Simulation summary

compound  symmetry  case  observed  theory  remark  result
pyrite-type RuS2  Pa-3, no. 205  -  formation enthalpy = -206 kJ/mol, or -0.711 eV per atom  SCAN  -  formation enthalpy -0.70 eV per atom
Ag5IO6  R-3c, no. 167  -  band gap = 1.4 eV (optical)  rev-vdW-DF2  -  computed E_g (direct) 0.12 eV
rock-salt CaO  Fm-3m  on the r2SCAN structure  band gap = 6.9 eV (rocksalt)  B3LYP  -  computed energy gap 5.67 eV
olivine-type Tm2ZnS4  -  -  -  r2SCAN0  -  formation enthalpy -2.09 eV per atom
Cs2AgBiCl6 double perovskite  -  -  -  r2SCAN+D4  -  formation enthalpy -1.62 eV per atom
BiSeI  Pnma, no. 62  using the r2SCAN-rVV10 relaxed structure  band gap = 1.31 eV (single crystal, optical measurement)  G0W0 from r2SCAN  -  computed energy gap 2.37 eV
PbTaSe2  P-6m2, no. 187  -  -  BLYP  -  total magnetic moment per atom 0.00 μB/atom
NdVO4  I41/amd, no. 141  single point on the r2SCAN geometry  optical gap = 3.72 eV (zircon, single crystal, 298 K, direct, optical absorption)  r2SCAN with its own U and V  4f levels left out  computed energy gap 4.25 eV
Pd3P2S8  P-3m1, no. 164  -  optical gap = 2.2 eV (trigonal, approximate)  LAK  -  computed energy gap 1.76 eV
body-centered cubic W  -  -  shear modulus = 150 GPa (approximate), Young's modulus = 411 GPa (isotropic), Poisson's ratio = 0.28 (wire), C11 = 522.4 GPa (bcc, 298 K), C12 = 198 GPa (cubic, single crystal, 293 K)  HSEsol  -  shear modulus (isotropic average) 186 GPa; isotropic Young's modulus 473 GPa; effective isotropic Poisson ratio 0.275; single-crystal elastic constant C11 619 GPa; single-crystal elastic constant C12 216 GPa; single-crystal elastic constant C13 216 GPa
BiCu3S3  P212121  -  a = 6.706 Å (300 K, powder XRD, on the paper's own axes)  r2SCAN-L  -  cell parameter a 6.701 Å; cell parameter along the b axis 7.704 Å; c-axis lattice parameter 10.510 Å
CsCl-type LuIr  -  -  a = 3.33 Å (CsCl type)  vdW-DF3-opt2  -  cell parameter a 3.332 Å
CdSc2S4  Fd-3m  -  -  BEEF-vdW  -  V/N 22.9 Å³ per atom
Ca3Cr2Si3O12  Ia-3d, no. 230  -  formation enthalpy = -6034.6 kJ/mol (uvarovite, 298 K)  DFT-LDA  -  formation enthalpy -3.10 eV per atom
Ce3Pd3Bi4  I-43d, no. 220  -  -  SCAN  -  total magnetic moment per atom 0.00 μB/atom
β-SrCN2  -  -  volume = 17.12 Å³/atom (293 K, diffraction)  PBE+D3  -  V/N 17.2 Å³ per atom
NiWO4  P2/c, no. 13  -  volume = 10.65 Å³/atom (diffraction)  RPBE  -  V/N 11.2 Å³ per atom
AgAsSe2  R-3m  -  AgAsSe2 (rocksalt (B1), Fm-3m): band gap = 0.9 eV  PBE0  -  computed E_g (direct) 1.68 eV
ZrAu2  I4/mmm, no. 139  -  -  HSE06+D3  in its own antiferromagnetic order  total magnetic moment per atom 0.00 μB/atom
K2Au2SnS4  P-1, no. 2  -  -  HSE06 hybrid DFT  -  computed E_g (direct) 3.10 eV
Li2In2SiSe6  Cc  -  volume = 25.07 Å³/atom (296 K, diffraction)  revPBE  -  V/N 27.9 Å³ per atom
Mn2ZnAs2  P-3m1, no. 164  -  -  DFT (PBEsol)  -  Mn spin magnetic moment m_s 2.80 μ_B
Ni2ZrAl  Fm-3m  -  a = 6.123 Å (Cu2MnAl type)  vdW-DF3-opt2  -  cell parameter a 6.090 Å
KAl3(SO4)2(OH)6  R-3m  -  -  revTPSS  -  B_0 53 GPa
B2 CsCl  -  -  static permittivity = 7.2 (table mostly at 300 K)  r2SCAN+rVV10  -  static dielectric constant κ 6.7
Y5Si3  P63/mcm, no. 193  -  -  r2SCAN+rVV10  -  V/N 24.6 Å³ per atom
OsTe2  Pa-3  -  a = 6.398 Å (pyrite type (C2))  DFT (PBE)  -  cell parameter a 6.472 Å
CsCl-type ScCu  -  -  -  vdW-DF3-opt2  -  formation enthalpy -0.31 eV per atom
L12 ScPt3  Pm-3m, no. 221  -  volume = 15.50 Å³/atom (diffraction)  PBE0  -  V/N 15.7 Å³ per atom
ilmenite NiTiO3  -  -  -  DFT (PBE)  -  ω_max(Γ) with LO-TO splitting 682 cm^-1
KSi2P3  C2/c, no. 15  single point on the r2SCAN geometry  -  DD-RSH-CAM  -  computed energy gap 1.90 eV
MgFe2O4  Imma  -  -  revPBE  the same as without the splitting, since it is a metal in revPBE  ω_max(Γ) with LO-TO splitting 592 cm^-1